Computed values

Task: estimate the PET-OMat-S (machine-learned potential) result for rhombohedral Cd6MgS7 (R3m, no. 160).
Answer: V/N 25.7 Å³ per atom

Q: What does r²SCAN+D3(BJ) give for monoclinic CI3F3Ge (C2/m, no. 12)?
A: The V/N is 29.3 Å³ per atom.

Task: estimate the r2SCAN result for tetragonal AlGaAu2Y (P4/nmm, no. 129) (+1.6% (001) biaxial strain).
Answer: V/N 19.7 Å³ per atom

Task: estimate the r2SCAN result for orthorhombic CoLiN (Pmn21, no. 31) (+3% (010) biaxial strain).
Answer: V/N 9.7 Å³ per atom

Task: estimate the PBEsol result for tetragonal MgCuAgSiSe4 (I-4, no. 82).
Answer: V/N 23.0 Å³ per atom

Q: What does r2SCAN give for orthorhombic Rh5CrV2 (Amm2, no. 38) (Amm2 site ordering, fraction of unlike pairs = 100%) (remark: not the ground state)?
A: The V/N is 13.4 Å³ per atom.

Task: estimate the PET-OMat-S (machine-learned potential) result for rhombohedral BiAg3Rb2NaSb (R3m, no. 160).
Answer: V/N 36.4 Å³ per atom

Task: estimate the r2SCAN result for monoclinic HgLi2SiS2Se2 (C2, no. 5).
Answer: V/N 22.6 Å³ per atom

Q: What does r²SCAN+SOC give for orthorhombic Pb5In7 (Pmm2, no. 25) (+1.5% (001) biaxial strain)?
A: The V/N is 28.9 Å³ per atom.

Task: estimate the PET-MAD-S 1.6 (machine-learned potential) result for monoclinic In2KTlO2 (Cm, no. 8) (P = 6 GPa).
Answer: V/N 19.2 Å³ per atom

Task: estimate the rVV10 result for C16H28AgN2O2 (C2/c).
Answer: V/N 8.7 Å³ per atom

Q: What does OFR2 give for cubic CuTa (Pm-3m, no. 221)?
A: The V/N is 14.7 Å³ per atom.

Q: What does r2SCAN give for rhombohedral LuSiO (R-3m, no. 166)?
A: The V/N is 16.2 Å³ per atom.

Task: estimate the PET-OMat-S (machine-learned potential) result for PbGe11Si2 (R3m).
Answer: V/N 24.5 Å³ per atom

Q: What does PBEsol give for trigonal AlGaCu2O4 (P-3m1, no. 164)?
A: The V/N is 10.4 Å³ per atom.

Task: estimate the PBEsol result for monoclinic Sn3Co2Y3 (C2/m, no. 12) (-2.25% (001) biaxial strain).
Answer: V/N 20.9 Å³ per atom

Q: What does PBEsol give for tetragonal SnCa4Te5 (I4/mmm, no. 139) (P = 6 GPa)?
A: The V/N is 28.0 Å³ per atom.

Task: estimate the r2SCAN result for Pb5S2Se2Te (C2/m).
Answer: V/N 29.5 Å³ per atom

Task: estimate the PBEsol result for tetragonal Ga2CoFeMn2Mo2 (P-4m2, no. 115).
Answer: V/N 12.2 Å³ per atom

Task: estimate the SevenNet-0 (machine-learned potential) result for trigonal Hf6CN2 (P-31m, no. 162) (-1.5% (10-10) biaxial strain).
Answer: V/N 15.6 Å³ per atom

Q: What does r2SCAN give for orthorhombic ZnBeSeTe (Pmm2, no. 25)?
A: The V/N is 22.6 Å³ per atom.

Q: What does MACE-MPA-0 (machine-learned potential) give for rhombohedral W3Ta2 (R-3m, no. 166) (-3% strain applied along the [0001] axis)?
A: The V/N is 16.7 Å³ per atom.

Q: What does r2SCAN give for tetragonal Hg3Mg2Te5 (I-4m2, no. 119) (+1.6% (001) biaxial strain)?
A: The V/N is 35.1 Å³ per atom.

Task: estimate the PBEsol result for Ge13Si3 (R3m).
Answer: V/N 22.2 Å³ per atom

Q: What does PBEsol give for tetragonal zirconium diselenide (P4/nmm, no. 129)?
A: The V/N is 21.0 Å³ per atom.

Q: What does r²SCAN+D3(BJ) give for TiPt3S3Se5 (P3m1)?
A: The V/N is 20.6 Å³ per atom.

Task: estimate the SevenNet-l3i5+D3(BJ) (machine-learned potential) result for trigonal Sn3HfSSe7 (P3m1, no. 156).
Answer: V/N 25.4 Å³ per atom

Q: What does PBEsol give for monoclinic CsHP2MoO9 (P21/c, no. 14)?
A: The V/N is 15.7 Å³ per atom.
As measured, it has a volume of 15.16 Å³/atom (diffraction).

Q: What does PBEsol give for In2Al6N5As3 (P3m1)?
A: The V/N is 15.5 Å³ per atom.

Q: What does PET-OMat-S (machine-learned potential) give for orthorhombic W3Hf2Ta3 (Immm, no. 71)?
A: The V/N is 18.2 Å³ per atom.

Q: What does PBEsol give for hexagonal Zn5Er (P6/mmm, no. 191)?
A: The V/N is 16.4 Å³ per atom.
Experiment gives it a volume of 17.54 Å³/atom (diffraction).

Q: What does PBEsol give for orthorhombic SnIrMn2Sc3Ge2 (Amm2, no. 38) (+1.5% strain applied along the [010] axis)?
A: The V/N is 17.1 Å³ per atom.